With SCAN, we obtain for a neutral aluminum vacancy (10-fold site) in intermetallic YCu4Al8 (space group Immm, #71) (26-atom supercell, elemental reference states) (remark: doubtful: it includes the strain energy of another functional's geometry) a defect formation energy of 0.82 eV.

With RPBE, we obtain for Pd6BiSb3Se4 (space group Cm, #8) an E_form of -0.34 eV per atom.

With optB86b-vdW, we obtain for a sheet of β-GaSe (space group P63/mmc) (4 layers) a valence band maximum below the vacuum level of 5.38 eV. As measured, GaSe (P-6m2) has an ionisation energy of 5.4 eV (ultraviolet photoemission in ultrahigh vacuum).

Calculations on intermetallic Mn2PtNi (space group Pmmm, #47) with DFT-LDA (remark: doubtful) yield an isotropic aggregate VS of 3.454 km s⁻¹ and a Debye temperature from elastic wave velocities of 508.2 K.